Simulation summary

- GaTe, sheet: vdW-DF-cx ionization potential (IP) 5.30 eV
- Ge3Si5 (P3m1, #156), neutral point defect V_Ge (site 1 of 3), 32-atom supercell, Ge-rich conditions: SevenNet-l3i5 (machine-learned potential) E_form 2.62 eV
- Cd3Hg3S2Se4 (P3m1, #156), point defect P_Se (site 2 of 4), 1 out of 12: r²SCAN (remark: doubtful: the moment doesn't fit the electron count, so bands are partly filled on this k-mesh) M_tot per cell 0.556 μ_B, highest spin moment of any atom 0.074 μ_B
- LaYTe6, neutral point defect V_Te (next to 4 Te and 2 Y) in a sheet, 32-atom host supercell, chemical potentials taken from the elemental phases: GGA-PBEsol (remark: doubtful) E_form 0.71 eV
- delta′-NbN (10-10) surface (P63/mmc, #194), 5.2-Å-thick slab: r²SCAN+rVV10 specific surface energy 2.69 J/m2
- Cd2Zn2S3Se (Cm), Ga substituting for Cd (next to 4 S), 1 in 8: GGA-PBEsol cell length a 14.87 Å, unit-cell parameter b 3.974 Å, length of lattice vector c 6.891 Å, average distance from the dopant site to its 4 nearest neighbors 2.420 Å, volume change per atom -0.274 %
- LaOBiS2, sheet: PBEsol+D3(BJ) (remark: doubtful: it includes the strain energy of another functional's geometry) E_form -1.78 eV per atom
- β-Sn (110) surface (I41/amd, #141), 6.2-Å-thick slab: GGA-PBEsol specific surface energy 0.74 J/m2; vs measured: Sn (I41/amd): mean surface energy 0.685 J/m² (solid-vapour, at the melting point)
- Sr2PH (P3m1, #156), point defect Ba_Sr (6-fold site), 1 out of 18: HSE06@PBE calculated widest DOS gap near the Fermi level E_F 2.363 eV, calculated gap between the highest occupied and lowest unoccupied levels 2.363 eV
- PtTe (R-3m): SevenNet-l3i5 (machine-learned potential) volume per atom 23.7 Å3/atom; vs measured: volume 22.65 Å³/atom (diffraction)
- Ca3PCl3 (Pm-3m), neutral P vacancy, 28-atom cell, from the pure elements: MACE-MPA-0 (machine-learned potential) E_form 4.01 eV
- HfPbSi4N8 (P1, #1): GFN1-xTB (tight binding) isotropic shear modulus μ (Hill approximation) 49.06 GPa, aggregate Young's modulus Y (VRH) 132.8 GPa, highest Γ-point phonon frequency of the simulation cell 892.9 1/cm
- Mo4S5Se3 (P3m1), neutral Se-on-Mo antisite (site 4 of 4), 36-atom cell, from the pure elements: SevenNet-0 (machine-learned potential) (remark: doubtful: it includes the strain energy of another functional's geometry) E_form 4.91 eV
- TiN (001) surface, 8.5-Å-thick slab: GGA-PBE N(E) within ~0.2 eV of E_F 0.537 states/eV per atom
- SiC (P63/mmc, #194): GGA-PBEsol (remark: doubtful: it includes the strain energy of another functional's geometry) E_form 0.44 eV per atom; vs measured: SiC (β, cubic, F-43m): formation enthalpy -65.3 kJ/mol, or -0.338 eV/atom (298 K)
- CsCrCl3 (C2/m, #12): GGA-PBE (remark: not the ground state) magnetic moment 0.80 μB/atom